Computed values

[B3PW91] GaAlSTeSe (P1), -1% biaxial strain in the (100) plane: theoretical band gap = 3.2 eV
[PBEsol] Ta2W3Mo2 (R-3m): theoretical band gap = 0.0 eV
[PBEsol] RbCuWO4 (I-4): theoretical band gap = 1.6 eV
[MS-B86bl] rutile tin dioxide (#136): theoretical band gap = 1.2 eV; vs observed: band gap = 3.7 eV (rutile, 0 K)
[HSE06] orthorhombic TaLaN₂O (#69), -1.5% [100] uniaxial strain: theoretical band gap = 1.6 eV; vs observed: unstrained TaLaN2O (perovskite): optical gap = 2.0 eV (powder, from absorption onset wavelength, diffuse reflectance)
[PBEsol] trigonal Bi₂Cd₂Sr (#164): theoretical band gap = 0.0 eV
[HSE06] hexagonal ScZrB₄ (#191): theoretical band gap = 0.0 eV
[HSE06] triclinic BiPb₄SbBr₂ (#2): theoretical band gap = 0.0 eV
[HSE06] rhombohedral Ti₃La₄O₁₂ (#148), sheared by +3.6% between the [112̄0] and [11̄00] axes: theoretical band gap = 4.4 eV; vs observed: unstrained Ti3La4O12 (R-3): band gap = 3.95 eV (powder, diffuse reflectance onset)
[HSE06] hexagonal trititanium aluminide (#194), (112̄0) plane strained biaxially by -1%: theoretical band gap = 0.0 eV; vs observed: unstrained Ti3Al (P63/mmc): band gap = 0 eV (metallic, no gap)
[HSE06] monoclinic potassium carbonate (#11): theoretical band gap = 5.3 eV
[HSE06] tetragonal Ni₄HfS₄ (#121), (110) plane strained biaxially by -0.5%: theoretical band gap = 0.0 eV